TaNb₅N₆ (Imm2, no. 44) was studied in r²SCAN, where its N(E) within ~0.4 eV of E_F equals 0.116 states/eV per atom.
NiMn₂Se₄ (Fd-3m, no. 227) (uniaxial [001] strain of +0.75%) was studied in PBE (remark: doubtful), where its N(E) within ~0.4 eV of E_F equals 0.557 states/eV per atom, its spin polarization ratio near the Fermi energy equals 23.67 %, its largest on-site spin moment equals 3.208 μ_B, its E(ε) − E(0) equals 0.191 meV/atom and its uniaxial stress σ (positive in tension) equals 0.563 GPa.
trimolybdenum phosphide (Mo₃P) (I-42m, no. 121) (uniaxial [001] strain of -1.5%) was studied in r²SCAN+D3(BJ)-ATM, where its N(E) within ~0.4 eV of E_F equals 0.646 states/eV per atom.
W₂TiRuO₈ (Pm, no. 6) ((001)-plane biaxial strain: +1.5%, cell clamped out of plane) was studied in PBE, where its N(E) within ~0.4 eV of E_F equals 0.441 states/eV per atom, its E(ε) − E(0) equals 7.154 meV/atom and its average of the two in-plane principal stresses (tension taken as positive) equals 6.516 GPa.
Ti6SeS5 (P-6m2) (+1.5% biaxial strain in the (0001) plane, other dimensions held) was studied in PBEsol, where its N(E) within ~0.4 eV of E_F equals 0.628 states/eV per atom, its E(ε) − E(0) equals 5.760 meV/atom and its average of the two in-plane principal stresses (tension taken as positive) equals 4.347 GPa.
Within LDA, W₃ReS₄Se₄ (P3m1, no. 156) is found to have a N(E) within ~0.4 eV of E_F of 0.233 states/eV per atom.
Within r²SCAN, Ga₅SbN₄As₂ (P3m1, no. 156) is found to have a N(E) within ~0.4 eV of E_F of 0.144 states/eV per atom.
Within RPBE, L12 MnZn₃ (Pm-3m, no. 221) (magnetic ordering: ferromagnetic) is found to have a N(E) within ~0.4 eV of E_F of 0.555 states/eV per atom, a spin polarization ratio near the Fermi energy of -30.79 % and a largest on-site spin moment of 2.926 μ_B. As measured, MnZn3 (α) has an ordered moment of 2.5 μB (for Mn, neutron diffraction).
ZrTa₃Si₂ (Pmc2₁, no. 26) ((001)-plane biaxial strain: +3%) was studied in r²SCAN, where its N(E) within ~0.4 eV of E_F equals 0.556 states/eV per atom.
Within revPBE, Ba3Sr3Mn2N6 (P-6) (+3% biaxial strain in the (0001) plane) is found to have a N(E) within ~0.4 eV of E_F of 0.426 states/eV per atom, a spin polarization ratio near the Fermi energy of 62.54 % and a largest on-site spin moment of 1.189 μ_B.
Sn₄C₉Si₃ (P3m1, no. 156) ((0001)-plane biaxial strain: +2.4%, cell clamped out of plane) was studied in rVV10, where its N(E) within ~0.4 eV of E_F equals 0.157 states/eV per atom, its E(ε) − E(0) equals 14.84 meV/atom and its average of the two in-plane principal stresses (tension taken as positive) equals 6.980 GPa.
HfW₇N₈ (Cmmm, no. 65) was studied in r²SCAN, where its N(E) within ~0.4 eV of E_F equals 0.470 states/eV per atom.
In₃Cu₅O₄ (Pm, no. 6) (external pressure of 8 GPa) was studied in PBE, where its N(E) within ~0.4 eV of E_F equals 0.203 states/eV per atom.
Within PW91, Zr₂TaCo₂Si₃ (Cmc2₁, no. 36) ((001)-plane biaxial strain: +1.6%) is found to have a N(E) within ~0.4 eV of E_F of 0.654 states/eV per atom.
Mo₃SnS₄Se₄ (Pmm2, no. 25) ((010)-plane biaxial strain: -2.25%) was studied in LDA (remark: doubtful), where its N(E) within ~0.4 eV of E_F equals 0.248 states/eV per atom.
MnP-type iron monoarsenide (Pnma, no. 62) was studied in PBE (remark: doubtful: the average over energy may be far from the value at the Fermi level itself, and can even change the other way), where its N(E) within ~0.4 eV of E_F equals 0.582 states/eV per atom.
Within PBEsol, AuAg₉In₂ (P4/mmm, no. 123) ((100)-plane biaxial strain: -1.2%) (remark: doubtful) is found to have a N(E) within ~0.4 eV of E_F of 0.260 states/eV per atom and an E(ε) − E(0) of 2.445 meV/atom.
Within PBEsol, Sn₃Si₅C₄Ge₄ (P3m1, no. 156) (external pressure of 7.5 GPa) is found to have a N(E) within ~0.4 eV of E_F of 0.220 states/eV per atom.
Within r²SCAN+rVV10, Mo₃VS₅Se₃ (P3m1, no. 156) is found to have a N(E) within ~0.4 eV of E_F of 0.093 states/eV per atom, a spin polarization ratio near the Fermi energy of -37.55 % and a largest on-site spin moment of 0.972 μ_B.
Within r²SCAN, Pb2Ge5Si5 (P3m1) (-0.8% biaxial strain in the (0001) plane) is found to have a N(E) within ~0.4 eV of E_F of 0.093 states/eV per atom, an E(ε) − E(0) of 1.587 meV/atom and an average of the two in-plane principal stresses (tension taken as positive) of -1.215 GPa.
Within LDA, Zr₃VO₈ (Pm-3m, no. 221) is found to have a N(E) within ~0.4 eV of E_F of 0.214 states/eV per atom, a spin polarization ratio near the Fermi energy of 99.45 % and a largest on-site spin moment of 1.025 μ_B.
Within r²SCAN+rVV10, Hf₃SnTe₈ (P-3m1, no. 164) is found to have a N(E) within ~0.4 eV of E_F of 0.275 states/eV per atom.
chromium diantimonide (CrSb₂) (Pnn2, no. 34) was studied in revTPSS, where its N(E) within ~0.4 eV of E_F equals 0.298 states/eV per atom and its largest on-site spin moment equals 2.606 μ_B. Measurements on CrSb2 (orthorhombic marcasite, Pnnm) find an ordered moment of 1.9 μB (for Cr, neutron diffraction).
Within PBE, cobalt ferrite (CoFe₂O₄) (Fd-3m, no. 227) ((001)-plane biaxial strain: -1%) is found to have a N(E) within ~0.4 eV of E_F of 0.759 states/eV per atom, a spin polarization ratio near the Fermi energy of -95.07 % and a largest on-site spin moment of 2.258 μ_B.